Computed values

Compound & Space group & Case & Functional & Remark & Result & expt. \\
\hline
intermetallic ZrIn2 & Fddd, No. 70 & - & HSE06 & without LO-TO splitting & top zone-centre optical mode 182 cm^-1 & - \\
beryllium cadmium tin phosphide BeCdSn2P4 & I-4, No. 82 & - & r2SCAN & - & orientationally averaged effective hole mass (harmonic average) 0.212 mₑ & - \\
barium zinc fluoride Ba2ZnF6 & P-3m1, No. 164 & +0.75% uniaxial strain along [0001] & r2SCAN & - & static dielectric constant 13 & - \\
intermetallic AgCuAl2 & I-4m2, No. 119 & - & HSEsol & - & bulk modulus B0 108 GPa & - \\
RuNi2Al3 & P4/mmm & - & PBEsol & - & c33 322.6 GPa; c44 116.3 GPa; ν (Hill average) 0.266; longitudinal wave velocity of the polycrystalline aggregate 6.892 km s⁻¹; shear sound speed (polycrystalline) 3.890 km s⁻¹; ΘD (elastic) 558.2 K & - \\
B11 TiAg & - & - & LDA & - & volume per atom 16 Å3/atom & TiAg (P4/mmm): volume = 17.17 Å³/atom (diffraction) \\
AgAlGeSe2S2 & C2, No. 5 & - & HSE06 & - & average electron effective mass 0.25 mₑ & - \\
potassium strontium rhodium hydride KSrRhH6 & F-43m, No. 216 & +3% biaxial strain in the (110) plane, other dimensions held & HSE06 & - & calculated bandgap 4.3 eV & - \\
intermetallic MgScCu2 & P63/mmc, No. 194 & - & HSE06 & doubtful: it includes the strain energy of another functional's geometry & E_form -0.2 eV per atom & - \\
intermetallic CuIn & P63/mmc, No. 194 & -1.5% uniaxial strain along [1-100] & HSE06 & doubtful: the k-mesh, or the interpolation on it, may be too coarse & volume per atom 19 Å3/atom & - \\
intermetallic ScNiAl & P63/mmc, No. 194 & - & WC & - & calculated bandgap 0.0 eV & - \\
intermetallic HfAg5 & P4/mmm, No. 123 & - & r²SCAN+rVV10 & doubtful: it includes the strain energy of another functional's geometry & E_form 0.0 eV per atom & - \\
gold silicide Au4Si & I-42m, No. 121 & -4.5% uniaxial strain along [110], other dimensions held & r2SCAN & - & lowest optical-branch frequency at the BZ center (negative for an imaginary mode) 33.86 cm^-1 & - \\
titanium copper arsenide Ti2CuAs4 & P-4m2, No. 115 & - & MACE-MPA-0 (machine-learned potential) & - & bulk modulus B0 103 GPa & - \\
DyZr2N3 & P-3m1 & - & PET-OMat-S (machine-learned potential) & - & lowest optical-branch frequency at the BZ center (negative for an imaginary mode) 117.8 cm^-1 & - \\
double perovskite Sr2AlTaO6 & Fm-3m, No. 225 & at 4 GPa & HSE06 & - & volume per atom 12 Å3/atom & - \\
HfSn2PtS8 & C2/m & - & PBEsol & - & E_form -0.7 eV per atom & - \\
YInSiGeO7 & P1 & - & PBEsol & - & bulk modulus B0 132 GPa & - \\
Rb2LiIrBr6 & P-3m1 & +1.2% biaxial strain in the (11-20) plane & RS-DDH & - & calculated minimum direct energy gap 4.330 eV & - \\
YZn2SbO6 & R3, No. 146 & - & SevenNet-0 (machine-learned potential) & - & lowest optical-branch frequency at the BZ center (negative for an imaginary mode) 82.96 cm^-1 & - \\
NaFeO6I & P312, No. 149 & - & HSE06 & - & magnetic moment per atom 0.2 Bohr magnetons per atom & - \\
rhodium arsenide RhAs & P63/mmc, No. 194 & - & LDA & - & density of electronic states g(E) within roughly 0.2 eV on either side of the Fermi level 0.578 states/eV per atom; ⟨vF⟩ 5.944 10⁵ m/s & - \\
intermetallic Nb2V3Al & R-3m, No. 166 & - & HISS & - & volume per atom 15 Å3/atom & - \\
intermetallic HfTi2Cu3 & P-3m1, No. 164 & on the lattice of HfTi2Zn3 & PBEsol+SOC & - & magnetic moment per atom 0.4 Bohr magnetons per atom & - \\